DFT results

GW (G₀W₀@PBE) predicts that KBe2BO3F2 (space group R32) (at 15 GPa) has a calculated band gap of 11.73 eV. In experiments on KBe2BO3F2 (R32) at ambient pressure, the optical gap is 8.45 eV (UV absorption edge).
MACE-MPA-0 (machine-learned potential) predicts that FeNi (space group P2/m, No. 10) (+1.5% [100]/[010] shear strain) has an elastic strain energy of 0.689 meV/atom and a shear stress τ of 1.289 GPa.
DFT (PBEsol) predicts that FeNiO$_2$ (space group C2/m, No. 12) (-0.5% [010] uniaxial strain) has a total magnetic moment per atom of 0.00 μB per atom.
DFT-LDA predicts that InGa7P5As3 (space group Cm) has a calculated smallest direct gap of 0.612 eV.
DFT-LDA predicts that Ga$_2$In$_6$S$_3$Se$_5$ (space group Pm, No. 6) (-0.8% (001) biaxial strain) has an average electron effective mass of 0.10 mₑ.
DFT (PBE) gives Cd$_3$In$_2$O$_8$Si (space group Cm, No. 8) (+2% (100) biaxial strain) a longest In bond length in the first coordination shell of 2.569 Å and a relative change in the (100) interplanar spacing of -1.761 %.
HSE06@PBE gives lutetium oxide (space group R$\bar{3}$c, No. 167) a calculated smallest direct gap of 6.255 eV. When Lu2O3 (Ia-3) is measured, the band gap is 5.79 eV (optical spectra).
DFT (PBE) predicts that Ge$_2$O$_8$SiSn (space group P$\bar{1}$, No. 2) (+0.5% (001) biaxial strain) has an average electron effective mass of 0.23 mₑ.